Mg<sub>2</sub>Cd<sub>5</sub>Zn<sub>2</sub>S<sub>9</sub> in C2, monoclinic was studied in r2SCAN+rVV10, where its cell volume per atom equals 23.1 Å³/atom.
Ru<sub>3</sub>IrZnGa<sub>3</sub> in R-3m, rhombohedral was studied in r2SCAN, where its cell volume per atom equals 13.5 Å³/atom.
Co<sub>2</sub>ZnSb in P-3m1, trigonal was studied in r2SCAN, where its cell volume per atom equals 17.4 Å³/atom.
Within r2SCAN, L12 Zr<sub>3</sub>Al is found to have a cell volume per atom of 21.0 Å³/atom. Measurements on it find a volume of 21.18 Å³/atom (diffraction).
CsNaLu<sub>2</sub>Te<sub>4</sub> in R-3m, rhombohedral was studied in r2SCAN+rVV10, where its cell volume per atom equals 33.6 Å³/atom.
Within r2SCAN, Ti<sub>4</sub>Sn<sub>2</sub>O<sub>9</sub> in C2, monoclinic is found to have a cell volume per atom of 14.3 Å³/atom.
Within r2SCAN, La<sub>2</sub>Ni<sub>2</sub>S in R-3m, rhombohedral is found to have a cell volume per atom of 22.1 Å³/atom.
Ta<sub>6</sub>Nb<sub>7</sub>Te<sub>26</sub> in R-3c, rhombohedral was studied in r2SCAN+D4, where its cell volume per atom equals 29.1 Å³/atom.
cubic indium arsenide in F-43m, cubic was studied in r2SCANh, where its cell volume per atom equals 28.2 Å³/atom. As measured, it has a volume of 27.79 Å³/atom (diffraction).
Within r2SCAN, Nb<sub>5</sub>Ga<sub>2</sub>Al<sub>15</sub> in Cmmm, orthorhombic is found to have a cell volume per atom of 15.8 Å³/atom.
Sc<sub>2</sub>ZrTe<sub>4</sub> in P2<sub>1</sub>/m, monoclinic was studied in r2SCAN+rVV10, where its cell volume per atom equals 27.9 Å³/atom.
Within r2SCAN, tetragonal Nb6AlBi in P4/mmm is found to have a cell volume per atom of 19.8 Å³/atom.
Ba<sub>2</sub>RhH<sub>6</sub> in I4/mmm, tetragonal was studied in r2SCAN, where its cell volume per atom equals 14.4 Å³/atom.
MgNiPt<sub>4</sub>Zn<sub>4</sub> in P-1, triclinic was studied in r2SCAN, where its cell volume per atom equals 13.9 Å³/atom.
Within r2SCAN+U+rVV10, Tl16La16PdTi15O64 in P4mm is found to have a cell volume per atom of 14.9 Å³/atom.
Within r2SCAN, Ba2Sc5Pt4Sb5S2 in I-4m2 is found to have a cell volume per atom of 24.4 Å³/atom.
Within r2SCAN+rVV10, Li4Sn in I4/m is found to have a cell volume per atom of 18.1 Å³/atom.
La<sub>2</sub>SeS<sub>2</sub> in Pnma, orthorhombic was studied in r2SCAN, where its cell volume per atom equals 26.2 Å³/atom.
GdHf6NbO16 in P1 was studied in r2SCAN, where its cell volume per atom equals 11.7 Å³/atom.
Within r2SCAN, NiAu<sub>26</sub>HgTl<sub>14</sub>As<sub>4</sub>P<sub>24</sub> in Pm, monoclinic is found to have a cell volume per atom of 21.7 Å³/atom.
B<sub>35</sub>C<sub>2</sub>N<sub>35</sub> in Pmm2, orthorhombic was studied in HSE06+D3, where its cell volume per atom equals 8.9 Å³/atom.
Zn<sub>9</sub>Se<sub>8</sub>Cl<sub>2</sub> in P-4m2, tetragonal was studied in r2SCAN+rVV10, where its cell volume per atom equals 22.6 Å³/atom.
Ni5InBi2 in I4/mmm was studied in r2SCAN, where its cell volume per atom equals 17.7 Å³/atom.
Within r2SCAN, WTc<sub>2</sub>Si in Fm-3m, cubic is found to have a cell volume per atom of 14.0 Å³/atom.
Within r2SCAN, NiZn<sub>2</sub> in P-3m1, trigonal is found to have a cell volume per atom of 12.2 Å³/atom.
Within r2SCAN, SrSc<sub>5</sub>Ru<sub>4</sub> in P4/nmm, tetragonal is found to have a cell volume per atom of 22.5 Å³/atom.
K<sub>2</sub>CdTe<sub>2</sub> in Ibam, orthorhombic was studied in r2SCAN+rVV10, where its cell volume per atom equals 37.4 Å³/atom.
Within r2SCAN+rVV10, Ta2CS2 in P-3c1 is found to have a cell volume per atom of 16.4 Å³/atom.
Within r2SCAN+rVV10, In<sub>2</sub>SbAs in P4<sub>1</sub>2<sub>1</sub>2, tetragonal is found to have a cell volume per atom of 32.9 Å³/atom.
selenium dioxide in P4<sub>1</sub>2<sub>1</sub>2, tetragonal was studied in r2SCAN+rVV10, where its cell volume per atom equals 13.9 Å³/atom. In experiments on SeO2 (P42/mbc), the volume is 14.65 Å³/atom (173 K, diffraction).
Within r2SCAN, Ta<sub>4</sub>W<sub>4</sub>CuCd in C2/m, monoclinic is found to have a cell volume per atom of 16.7 Å³/atom.
Within r2SCAN, Zr<sub>5</sub>Ta<sub>3</sub>N<sub>11</sub> in Cm, monoclinic is found to have a cell volume per atom of 14.2 Å³/atom.